DFT results

r2SCAN gives Na<sub>4</sub>FeO<sub>3</sub> (sodium iron oxide) (space group C2/m, No. 12) a ΔE<sub>f</sub> of -1.41 eV per atom. As measured, Na4FeO3 (Cc) has a formation enthalpy of -1206 kJ/mol (298 K, acid solution calorimetry).

PBE predicts that β-indium monochloride has a ΔE<sub>f</sub> of -0.84 eV per atom. In experiments on InCl (cubic, P213), the formation enthalpy is -186.2 kJ/mol (298 K).

r2SCAN gives RbNaHfF<sub>6</sub> (rubidium sodium hafnium fluoride) (space group F-43m, No. 216) a ΔE<sub>f</sub> of -3.66 eV per atom.

r2SCAN predicts that Th<sub>2</sub>B<sub>2</sub>C<sub>3</sub> (space group Pnnm, No. 58) has a ΔE<sub>f</sub> of -0.54 eV per atom.

r2SCAN+U predicts that Cs<sub>2</sub>MnVF<sub>6</sub> (cesium manganese vanadium fluoride) (space group Fm-3m, No. 225) has a ΔE<sub>f</sub> of -3.03 eV per atom.

r2SCAN+rVV10 gives RbZn<sub>4</sub>As<sub>3</sub> (rubidium zinc arsenide) (space group R-3m, No. 166) a ΔE<sub>f</sub> of -0.36 eV per atom.

PBE predicts that La3TiSb5 (space group P63/mcm) has a ΔE<sub>f</sub> of -1.01 eV per atom.

r2SCAN predicts that Cs2K3Cu7P4 (space group P-3m1) has a ΔE<sub>f</sub> of -0.34 eV per atom.

r2SCAN+rVV10 gives Na<sub>2</sub>Hg(OH)<sub>2</sub> (space group I4/mmm, No. 139) a ΔE<sub>f</sub> of -1.19 eV per atom.

r2SCAN+rVV10 predicts that BiCu<sub>2</sub>I<sub>5</sub> (bismuth copper iodide) (space group I4/m, No. 87) has a ΔE<sub>f</sub> of -0.29 eV per atom.

PBE gives ZrCuSn (space group F-43m) a ΔE<sub>f</sub> of -0.30 eV per atom.

r2SCAN+rVV10 gives Cs<sub>2</sub>FeNiH<sub>6</sub> (cesium iron nickel hydride) (space group Fm-3m, No. 225) a ΔE<sub>f</sub> of 0.14 eV per atom.

r2SCAN predicts that YSnP<sub>2</sub> (yttrium tin phosphide) (space group P4/nmm, No. 129) has a ΔE<sub>f</sub> of -0.85 eV per atom.

r2SCAN predicts that AcHfTaO<sub>6</sub> (actinium hafnium tantalum oxide) (space group P312, No. 149) has a ΔE<sub>f</sub> of -3.59 eV per atom.

PBE gives Sr<sub>2</sub>Cu<sub>6</sub>P<sub>5</sub> (strontium copper phosphide) (space group I4/mmm, No. 139) a ΔE<sub>f</sub> of -0.47 eV per atom.

PBE gives inverse spinel magnesium thioindate (space group Imma, No. 74) a ΔE<sub>f</sub> of -0.83 eV per atom.

r2SCAN predicts that Sm<sub>2</sub>Zn<sub>6</sub>As<sub>7</sub> (samarium zinc arsenide) (space group R-3m, No. 166) has a ΔE<sub>f</sub> of -0.65 eV per atom.

r2SCAN gives CuAlGe<sub>2</sub>N<sub>4</sub> (space group Pc, No. 7) a ΔE<sub>f</sub> of -0.44 eV per atom.

PBE predicts that HfSeS (space group Pnma, No. 62) has a ΔE<sub>f</sub> of -1.40 eV per atom.

r2SCAN predicts that δ-molybdenum mononitride (space group P6<sub>3</sub>mc, No. 186) has a ΔE<sub>f</sub> of -0.51 eV per atom. In the lab, MoN (phase not stated) shows a formation enthalpy of -17 kcal/mol.

r2SCAN+rVV10 predicts that BeMn<sub>4</sub>Se<sub>5</sub> (beryllium manganese selenide) (space group I-4, No. 82) has a ΔE<sub>f</sub> of -0.90 eV per atom.

r2SCAN+U gives SrFe<sub>2</sub>O<sub>4</sub> (strontium iron oxide) (space group Ama2, No. 40) a ΔE<sub>f</sub> of -2.13 eV per atom.

r2SCAN+U gives Mn<sub>3</sub>Pd<sub>2</sub>F<sub>10</sub> (manganese palladium fluoride) (space group P4<sub>2</sub>/mnm, No. 136) a ΔE<sub>f</sub> of -2.34 eV per atom.

r2SCAN+rVV10 predicts that rhombohedral Ni3Se2 (space group R32) has a ΔE<sub>f</sub> of -0.29 eV per atom. Experimentally, Ni3Se2 (R32) has a formation enthalpy of -179.5 kJ/mol (298.15 K, direct reaction calorimetry).